Calculated properties

formula & space group & case & functional & result & experimental value \\
\hline
triclinic Fe$_{8}$Ge$_{12}$O$_{48}$Sm$_{9}$ & P1 & - & r2SCAN+U & volumetric mass density 5.91 g cm⁻³; decomposition energy (negative if stable) 23 meV atom⁻¹ & - \\
triclinic Ba$_{3}$FeNb$_{32}$O$_{56}$ & P1 & - & DFT (r2SCAN) & heat of formation -2.71 eV atom⁻¹ & - \\
hexagonal ordered Ga$_{0.5}$Al$_{0.5}$Te & P6$_{3}$mc & - & r2SCAN+rVV10 & computed energy gap 0.97 eV & - \\
cubic BInLa$_{3}$ & Pm$\bar{3}$m & - & DFT (r2SCAN) & volumetric mass density 5.89 g cm⁻³; decomposition energy (negative if stable) 196 meV atom⁻¹; cohesive energy (E$_{coh}$) 4.35 eV atom⁻¹; electronic density of states at the Fermi level N(E$_{F}$) 1.05 per eV per atom & - \\
FeCo3Si8 & Pm-3m & - & DFT (r2SCAN) & volumetric mass density 5.03 g cm⁻³; cohesive energy (E$_{coh}$) 5.00 eV atom⁻¹; electronic density of states at the Fermi level N(E$_{F}$) 0.495 per eV per atom & - \\
(111)-oriented cubic Al$_{3}$Zn surface & Pm$\bar{3}$m & - & DFT (r2SCAN) & work function Φ 4.00 eV & - \\
tetragonal AsO$_{4}$Ta & I$\bar{4}$ & start: r²SCAN & GW (G₀W₀@r2SCAN) & computed energy gap 5.73 eV & - \\
(120)-oriented tetragonal H$_{4}$Li$_{4}$Rh surface & I4/m & - & DFT (r2SCAN) & surface energy 0.73 J/m2 & - \\
monoclinic BaN$_{9}$Y$_{2}$Zr$_{6}$ & C2/m & - & DFT (r2SCAN) & bulk modulus K 206 GPa & - \\
monoclinic AlInN$_{4}$TiZn & Pc & Ni replacing Ti & r2SCAN, against HSE06's band edges & defect donor level below the conduction band edge 2.68 eV; acceptor level above the VBM 1.43 eV; Ni defect level depth (deepest level) 1.43 eV & - \\
hexagonal AlBa$_{2}$InO$_{5}$ & P6$_{3}$/mmc & - & hybrid DFT (HSE06) & atomic volume 16.3 Å³ per atom & volume = 15.78 Å³/atom (diffraction) \\
Th11O12Te10 & I4/mmm & - & hybrid DFT (HSE06) & computed energy gap 0.93 eV & - \\
ZnNiIn4Al4F30 & P-1 & - & r2SCAN+rVV10 & volumetric mass density 4.48 g cm⁻³; decomposition energy (negative if stable) 9 meV atom⁻¹; cohesive energy (E$_{coh}$) 4.58 eV atom⁻¹ & - \\
La2Cu2Ge3 & Cmcm & - & DFT (r2SCAN) & bulk modulus K 89 GPa & - \\
orthorhombic AlO$_{3}$Y & Pnma & - & hybrid DFT (HSE06) & computed minimum direct band gap 7.36 eV & - \\
triclinic S$_{16}$Se$_{13}$Sn$_{2}$W$_{8}$ & P$\bar{1}$ & neutral W vacancy defect, W-rich & r2SCAN+rVV10 & E$_{f}$ 6.66 eV & - \\
Hf$_{2}$O$_{7}$Y$_{2}$ pyrochlore & - & - & DFT (r2SCAN) & atomic volume 13.0 Å³ per atom & - \\
triclinic CsIrO$_{8}$S$_{2}$ & P$\bar{1}$ & - & hybrid DFT (HSE06) & computed minimum direct band gap 4.19 eV; computed band gap with SOC 4.06 eV; volumetric mass density 4.72 g cm⁻³; decomposition energy (negative if stable) -26 meV atom⁻¹ & - \\
LiMgSbO4 & P4122 & - & DFT (r2SCAN) & bulk modulus K 119 GPa & - \\
trigonal Ba$_{3}$O$_{13}$Sr$_{2}$V$_{3}$ & P$\bar{3}$ & - & DFT (r2SCAN) & computed energy gap 2.42 eV & - \\
rhombohedral Al$_{3}$Ru$_{4}$ & R$\bar{3}$ & - & DFT (r2SCAN) & largest atomic magnetic moment 1.44 μB; saturation magnetic polarisation J$_{s}$ 0.00 T; abs(P(E$_{F}$)) 0.00 %; ferromagnetic stabilization energy relative to the lowest competing magnetic order -7 meV per magnetic atom & - \\
orthorhombic HNSi & Pca2$_{1}$ & - & r2SCAN+rVV10 & volumetric mass density 2.16 g cm⁻³; cohesive energy (E$_{coh}$) 4.75 eV atom⁻¹ & - \\
KNa2CuAg2As2 & C2/m & - & DFT (r2SCAN) & atomic volume 22.8 Å³ per atom & - \\
tetragonal ordered Hg$_{0.25}$Zn$_{2.75}$GaS$_{4}$Cl & P$\bar{4}$ & - & r2SCAN+rVV10 & net spin moment 0.00 Bohr magnetons per atom & - \\